DFT results

[PET-OMat-S (machine-learned potential)] ZnSnN2 (zinc tin nitride) (P-4m2, tetragonal): elastic constant C44 = 94.27 GPa, Hill-averaged Poisson ratio = 0.281, longitudinal sound velocity v_l (polycrystalline) = 5.950 km/s, aggregate shear-wave velocity V_S = 3.283 km/s, θ_D^el = 452.8 K
[r2SCAN+rVV10] Mg2SnGeO6 (R3), -1% uniaxial strain along [11-20] (remark: doubtful): m_h* (harmonic average over directions) = 1.839 m0
[PBEsol] MgZn4CdTe6 (magnesium zinc cadmium telluride) (C2, monoclinic): D_calc = 5.399 g/cm^3, average nearest-neighbor distance = 2.656 Å, lattice parameter along the a axis = 13.87 Å, cell parameter along the b axis = 6.228 Å, lattice parameter c = 8.735 Å, angle β between the conventional lattice vectors a and c = 108.4 degrees
[PET-MAD-S 1.6 (machine-learned potential)] orthorhombic perovskite NbKO3, [001]–[010] shear strain: +3%: E_strain = 0.970 meV atom⁻¹, τ_shear = 0.719 GPa
[PET-OMat-S (machine-learned potential)] Re-Co-Tl-Ga compound Re2Co4TlGa (R-3m, rhombohedral) (remark: not the ground state): ΔH_f = 0.3 eV atom⁻¹
[RPBE] ordered MoS0.5Se1.5, two-dimensional crystal, uniaxial ε = +1% along the shortest lattice translation: E_strain = 0.895 meV atom⁻¹, uniaxial stress (tension positive) = 0.985 N/m
[PET-OMat-S (machine-learned potential)] hexagonal NiMg2, biaxial ε_∥ = -1.2%, (11-20) plane: E_strain = 2.035 meV atom⁻¹, mean in-plane normal stress in the tension-positive convention = -1.614 GPa
[PBE] ordered Sn0.25Si0.25Ge0.5 (R3m, rhombohedral), biaxial ε_∥ = -1%, (0001) plane: cell volume per atom = 26 Å³ per atom
[PBE] AuCu2I3 (P3m1), +2.4% uniaxial strain along [11-20]: theoretical E_g^dir = 0.560 eV
[r2SCAN+rVV10] SnSiGeO6 (P1, triclinic), biaxial ε_∥ = -3%, (001) plane: conduction-band effective mass = 0.45 m0
[PBEsol] B6N3AsP2 (Cm), +3% biaxial strain in the (001) plane: N(E) within ~0.4 eV of E_F = 0.037 states/eV per atom, E_strain = 27.53 meV atom⁻¹, mean in-plane normal stress in the tension-positive convention = 15.58 GPa
[PBEsol] LiC (lithium carbide) (Fm-3m, cubic): N(E) within ~0.2 eV of E_F = 0.556 states/eV per atom, mean Fermi speed = 5.564 10⁵ m/s, energy difference ΔE with respect to the Immm phase = 1948 meV atom⁻¹
[LDA] WO3 (Pm-3m), +1.6% biaxial strain in the (110) plane (remark: doubtful): minimum optical phonon frequency ω_min at the Γ point (imaginary modes negative) = -375.4 cm-1
[WC] TaN (tantalum nitride) (P6_3/mmc, hexagonal): N(E) within ~0.2 eV of E_F = 0.256 states/eV per atom, mean Fermi speed = 4.789 10⁵ m/s
[LDA] MoVSn2Se8 (molybdenum vanadium tin selenide) (P2/m, monoclinic), at 4 GPa: cell volume per atom = 21 Å³ per atom
[r²SCAN] Ru-Rh compound RuRh (C2, monoclinic), at 12 GPa: theoretical band gap = 0.0 eV
[PBEsol] La-Pt compound LaPt5 (P6/mmm, hexagonal): lattice parameter along the a axis = 5.375 Å, lattice parameter c = 4.369 Å, D_calc = 16.93 g/cm^3, average nearest-neighbor distance = 2.750 Å [observed: a = 5.386, c = 4.378 Å (Cu5Ca type)]
[PBEsol] Ni4MgSi (nickel magnesium silicide) (P-6m2, hexagonal): N(E) within ~0.2 eV of E_F = 0.596 states/eV per atom
[PET-OMAD-S+D3(BJ) (machine-learned potential)] LiTaO3 (lithium tantalum oxide) (P4/mbm, tetragonal): incompressibility = 163 GPa [observed: LiTaO3 (R3c): bulk modulus = 125.9 GPa (single crystal, 298 K, constant E, Reuss value from measured single-crystal elastic constants)]
[PW91] monoclinic NaOH: theoretical band gap = 3.2 eV
[PBE] HfTi2Nb3N6 (hafnium titanium niobium nitride) (C2/m, monoclinic): N(E) within ~0.4 eV of E_F = 0.417 states/eV per atom
[revTPSS] 2H-SiC (P6_3mc, hexagonal), biaxial ε_∥ = -0.8%, (10-10) plane: m_h* (harmonic average over directions) = 0.735 m0 [observed: SiC (6H, P63mc): hole mass = 1 m_e (p-type, Hall measurements)]
[PBE+D4] Al3As2Sb (I-4m2, tetragonal): minimum optical phonon frequency ω_min at the Γ point (imaginary modes negative) = 68.51 cm-1
[r²SCAN] Cu: cell volume per atom = 11 Å³ per atom [observed: volume = 11.81 Å³/atom (diffraction)]